Calculated properties

Crystal, Space group, Case, Functional, Remark, Result, expt.
ordered W0.5Mo0.5Al5, "P312, #149", -, EAM (force field), -, volume per atom 17.0 A^3/atom, -
TiSiC2, "P3m1, #156", P3m1 order with 25% unlike pairs, MACE-MPA-0 (machine-learned potential), -, E_f -0.14 eV atom⁻¹, -
Bi2ZrWO8, C2, +2.4% biaxial strain in the (010) plane, PBE, -, directionally averaged hole effective mass (harmonic mean) 0.863 mₑ, -
Sn2LaKO6, "P4/mmm, #123", -, PBE, -, conduction-band effective mass 0.19 mₑ, -
w-BN, P63mc, +1% uniaxial strain along [0001], PBE0@PBE, -, theoretical Eg^dir 10.65 eV, "BN (hexagonal (h-BN), P63/mmc): smallest direct gap 6.4 eV (film, 300 K, photocurrent spectroscopy)"
TiSiO4 (titanium orthosilicate), "P2, #3", -, PBEsol, -, E_f -2.95 eV atom⁻¹, -
moganite (SiO2), C2/c, +1% uniaxial strain along [001], HSE06@PBE, -, theoretical band gap Eg 7.74 eV, "unstrained SiO2 (amorphous, fused silica): band gap 9.0 eV (298 K)"
Ga2InAsSb2, "Cm, #8", +1.6% uniaxial strain along [100], PBEsol, -, a 14.56 Å; unit-cell parameter b 4.307 Å; cell length c 12.15 Å; density 5.530 g/cc; mean nearest-neighbour distance 2.573 Å; min. Sb–1NN distance 2.620 Å, -
WNi, "P4/mmm, #123", -, PET-OMat-S (machine-learned potential), -, E_f 0.08 eV atom⁻¹, -
Al8AsP3Sb4, R3m, at 1.5 GPa, PBEsol, -, theoretical band gap Eg 0.31 eV, -
ZrNbO4, R-3m, -, PBEsol, -, density 6.604 g/cc; mean nearest-neighbour distance 2.141 Å; a 3.546 Å; cell length c 17.19 Å; Nb-site bond length averaged over the 8 nearest neighbours 2.144 Å, -
CuI (copper(I) iodide), "P3m1, #156", -, PBE+D3(BJ), -, density 6.240 g/cc; mean nearest-neighbour distance 2.593 Å; a 4.071 Å; cell length c 21.19 Å; closest interatomic contact involving copper 2.590 Å, CuI (F-43m): density 5.63 g/cm³ (298 K)
Zn3SeTe2, "P6_3mc, #186", -, Stillinger-Weber (force field), -, C44 25.23 GPa, -
Hf2Ti3C2N3, "R3m, #160", -, PET-OMat-S (machine-learned potential), without LO-TO splitting, highest-frequency Γ mode without LO–TO splitting 687 cm^-1, -
ZrTi3O8, P1, -0.5% biaxial strain in the (001) plane, PBE, -, longest O–neighbour distance in the first coordination sphere 2.192 Å; ε⊥ (normal to the (001) plane) 0.546 %, -
Sc6GaAlC2, P4/mmm, -, PET-OMat-S (machine-learned potential), -, K0 98 GPa, -
MoV2HfN4, "P2/m, #10", -2.4% biaxial strain in the (001) plane, PBE, -, longest V–neighbour distance in the first coordination sphere 2.179 Å; ε⊥ (normal to the (001) plane) 1.149 %, -
GaIn2N2As, "P3m1, #156", +2% uniaxial strain along [0001], PET-OMAD-S (machine-learned potential), -, "strain energy 2.710 meV per atom; σ (uniaxial, tension positive) 2.436 GPa", -
NbInC2, "P3m1, #156", P3m1 order with 38% unlike pairs, MACE-MPA-0 (machine-learned potential), -, GH 38.48 GPa; E_Hill 104.6 GPa; highest Gamma-point phonon wavenumber of the calculated cell 591.9 cm^-1; energy difference ΔE with respect to the P63mc ordered configuration 22.39 meV per atom, -
ordered Ge0.3Si0.7, "Cm, #8", +1% biaxial strain in the (100) plane, PBE, -, volume per atom 21.8 A^3/atom, -
GeS2 (germanium disulfide), "Ibam, #72", -, HSE06+D3(BJ), -, theoretical Eg^dir 3.213 eV, -
CuAu-ordered Ga2SbAs, P-4m2, +0.5% biaxial strain in the (001) plane, PET-OMat-S (machine-learned potential), -, volume per atom 27.0 A^3/atom, -
HfCoO3, "R-3, #148", -, PET-OMat-S (machine-learned potential), -, K0 151 GPa, -
CoAg2Cu, Ama2, -1% uniaxial strain along [010], PBE, -, total magnetic moment per atom 0.37 μB per atom, -
Al2GaYN4, "P3m1, #156", "-3% uniaxial strain along [0001], other dimensions held", PBE, -, lowest zone-center optical phonon frequency (negative if imaginary) 71.53 cm^-1; mean electronic dielectric constant ε∞ 5.890; orientationally averaged refractive index in the long-wavelength limit 2.427; extraordinary minus ordinary refractive index -0.100, -
SnSi11, Cm, -1.5% uniaxial strain along [001], PBE, -, volume per atom 21.3 A^3/atom, -
ordered InAl0.5Ga0.5O3, "Cm, #8", -0.8% biaxial strain in the (001) plane, LDA, -, theoretical band gap Eg 1.71 eV, -
In2GaN3, P3m1, -, PBEsol, -, volume per atom 14.1 A^3/atom, -
ordered PbTi0.5Zr0.5O3, "I4mm, #107", -, HSE06, -, theoretical band gap Eg 3.42 eV, -
AlCuCoIr, "F-43m, #216", -, PBE, -, density of electronic states g(E) within roughly 0.2 eV on either side of the Fermi level 1.054 states/eV per atom; mean Fermi velocity ⟨vF⟩ 2.616 10⁵ m/s; spin polarization around the Fermi energy -67.89 %; max. atomic spin moment ms 0.973 μ_B, -
ordered Ga0.25Al0.75N, "P3m1, #156", -1.5% biaxial strain in the (0001) plane, PBEsol, -, static relative permittivity 8.8, -
Co3GdB2, "P6/mmm, #191", -3% uniaxial strain along [0001], PBEsol, -, mean ε_trans 1.006 %, -